Simulation summary

Cr2MoO9 [Cmmm] was studied in PET-OMAD-S (machine-learned potential), where its average volume per atom equals 13 Å^3/atom. Pt2Bi [P4/nmm] (+0.5% equibiaxial strain in (100)) was studied in PBE, where its average volume per atom equals 20 Å^3/atom. Within PBEsol, Fe3GaP [Pm-3m] (remark: doubtful) is found to have a DOS within ~0.2 eV of EF of 0.666 states/eV per atom. Within PBE, La2BiF2Cl [P4mm] (remark: doubtful: the gap is so narrow that the bands may be inverted) is found to have an electron band mass of 0.18 m_e. Within PET-OMat-S (machine-learned potential), ZnGe4S5 [I4/mmm] (P = 2 GPa) is found to have an average volume per atom of 19 Å^3/atom. Within TPSS, ZrTiO4 [P-4m2] (remark: doubtful) is found to have a harmonic mean of the directional hole effective masses of 1.165 m_e. TiPb2S6 [P-3m1] ((0001) biaxial strain, ε∥ = +1.5%, ε⊥ = 0) was studied in PBE+D3(BJ), where its E(ε) − E(0) equals 4.059 meV per atom and its mean in-plane stress σ∥ (positive = tensile) equals 2.006 GPa. Sc3TiO6 [P-62m] was studied in r²SCAN, where its average volume per atom equals 14 Å^3/atom. CaNi2P2 [I4/mmm] (fixed LaNi2P2 cell) was studied in PET-MAD-S 1.6 (machine-learned potential) (remark: doubtful: it relaxed to a cell whose proportions differ from the given one's by over 8%; without LO-TO splitting), where its ω_max(Γ) equals 304 1/cm. Within PBE, PdAuAgSn [R-3m] (P = 5 GPa) is found to have a calculated band-gap energy of 0.0 eV. HfWTiO6 [Imm2] was studied in PBE (remark: doubtful), where its maximum spin magnetic moment on a single atom equals 0.858 Bohr magnetons. Within CHGNet 0.3.0+D3(BJ) (machine-learned potential), alpha-LiAlO2 is found to have an average volume per atom of 8 Å^3/atom. Measurements on LiAlO2 (P41212) find a volume of 10.43 Å³/atom (345 K, diffraction). Within PET-OMat-S (machine-learned potential), Mo [I4/mmm] is found to have a highest zone-center phonon frequency of the computed cell of 287.7 1/cm. PtNi3Ge4 [Pm] ((100) biaxial strain, ε∥ = +1%, ε⊥ = 0) was studied in PBE, where its DOS within ~0.2 eV of EF equals 0.374 states/eV per atom, its E(ε) − E(0) equals 2.565 meV per atom and its mean in-plane stress σ∥ (positive = tensile) equals 2.652 GPa. Within SevenNet-0 (machine-learned potential), SrCaZr2O6 [P4/mmm] is found to have an average volume per atom of 15 Å^3/atom. chalcopyrite CuGaSe2 [I-42d] (P = 1 GPa) was studied in PBEsol+U, where its average volume per atom equals 21 Å^3/atom. When CuGaSe2 (I-42d) at ambient pressure is measured, the volume is 21.76 Å³/atom (293 K, diffraction). Pb3HfSn2O9 [P4/mmm] was studied in SevenNet-l3i5 (machine-learned potential), where its frequency of the lowest Γ-point optical mode (negative values denote imaginary frequencies) equals -103.4 1/cm. Ca3Ag2 [P4/mbm] was studied in PBE, where its theoretical density equals 3.815 g cm⁻³, its ⟨dNN⟩ equals 3.121 Å, its lattice constant a equals 8.173 Å, its cell parameter along the c axis equals 4.379 Å and its mean bond length between the Ag site and its 9 nearest neighbours equals 3.210 Å. Nd2NiO4 [Fmmm] was studied in rigid-ion Morse (force field), where its average volume per atom equals 14 Å^3/atom. As measured, Nd2NiO4 (Cmce) has a volume of 13.00 Å³/atom (diffraction). Within LDA, MoMn [Cmmm] (-1% uniaxial strain along [100]) is found to have a magnetization M of 0.6 μB/atom. TlTe [I4/mcm] was studied in PW91 (remark: doubtful: it includes the strain energy of another functional's geometry), where its enthalpy of formation equals -0.2 eV/atom. Measurements on it find a formation enthalpy of -45 kJ/mol (at 298 K, by electromotive force measurements). zinc blende CdS was studied in PBEsol, where its electron band mass equals 0.11 m_e. As measured, CdS (phase not stated) has an electron mass of 0.21 m_e (weighted average over directions). cubic GaN (+0.8% equibiaxial strain in (001)) was studied in PBE, where its calculated minimum direct energy gap equals 1.683 eV. Experiment gives unstrained GaN (zincblende, F-43m) a band gap of 3.23 eV (direct, modulated photoreflectance). Within HSE06@PBE, In4Se3S [P3m1] (+1% strain applied along the [1-100] axis) is found to have a calculated band-gap energy of 0.9 eV. HfMo4CN4 [Imm2] was studied in PET-MAD-S 1.6 (machine-learned potential), where its average volume per atom equals 11 Å^3/atom. RuSe2 [Pnnm] was studied in GW (G0W0@PBEsol), where its calculated minimum direct energy gap equals 1.090 eV. TiTaN2 [R-3m] was studied in PBEsol, where its DOS within ~0.2 eV of EF equals 0.412 states/eV per atom and its mean Fermi speed equals 8.391 10⁵ m/s. Within rSCAN, 3C-SiC [F-43m] (+1% biaxial strain in the (111) plane) is found to have an E(ε) − E(0) of 3.467 meV per atom and a mean in-plane stress σ∥ (positive = tensile) of 5.990 GPa. L12 Ni3Pt [Pm-3m] was studied in PBEsol (remark: doubtful), where its mean Fermi speed equals 2.403 10⁵ m/s. Within HSE06, Sc2GaN3 [P-3m1] (-0.5% biaxial strain in the (0001) plane) is found to have a calculated band-gap energy of 1.9 eV. tetragonal perovskite SrRuO3 [I4/mcm] (-1.2% strain applied along the [100] axis) was studied in r²SCAN, where its magnetization M equals 0.4 μB/atom. In the lab, unstrained SrRuO3 (orthorhombic distorted perovskite (GdFeO3 type), Pnma) shows a saturation moment per atom of 0.28 μB (high-field magnetization). ZrMnAuIn [P4mm] ((110) biaxial strain, ε∥ = +3%, ε⊥ = 0) was studied in PBE, where its magnetization M equals 0.8 μB/atom.